NiRh2S4 [I41/amd], Co substituting for Ni, 1 in 4
functional: MS-PBEl
density of states within about 0.4 eV of the Fermi level: 0.556 states/eV per atom

Y8CoIn3 [P63mc], neutral Co-on-In antisite, 24-atom cell, from the pure elements
functional: BEEF-vdW
remark: doubtful: it includes the strain energy of another functional's geometry
defect formation energy: 1.37 eV

hcp Ca [P63/mmc], (0001) surface, 16.0 Å film
functional: hybrid DFT (HSE06)
work function: 3.11 eV
measured: Ca (Fm-3m): work function 2.87 eV

H2S2SeTh2 [R-3m], free-standing 2D crystal, 3L
functional: HSEsol
ionization energy: 7.80 eV